Heusler Fe<sub>2</sub>VSn / BLYP / spin magnetic moment μ<sub>S</sub> on the iron atom 1.57 Bohr magnetons / spin magnetic moment μ<sub>S</sub> on the vanadium atom 0.00 Bohr magnetons
epsilon-FeSi (P213) / HSEsol / spin magnetic moment μ<sub>S</sub> on the iron atom 1.88 Bohr magnetons
calcite-type FeBO3 (R-3c) / r2SCAN0 / spin magnetic moment μ<sub>S</sub> on the iron atom 4.17 Bohr magnetons [experiment: ordered moment = 4.7 μB (for Fe, 77 K)]
brownmillerite-type dicalcium ferrite / B3LYP / spin magnetic moment μ<sub>S</sub> on the iron atom 3.88 Bohr magnetons [experiment: ordered moment = 4.5 μB (for Fe, 4.2 K)]
FeAl2O4 (Fd-3m) / GGA-PBEsol / spin magnetic moment μ<sub>S</sub> on the iron atom 3.11 Bohr magnetons
orthorhombic lanthanum ferrite / revPBE+D3 / spin magnetic moment μ<sub>S</sub> on the iron atom 3.57 Bohr magnetons [experiment: ordered moment = 4.65 μB (for Fe, 43 K, neutron powder diffraction)]
CaFe<sub>4</sub>Sb<sub>12</sub> skutterudite / r2SCAN+rVV10 / spin magnetic moment μ<sub>S</sub> on the iron atom 1.38 Bohr magnetons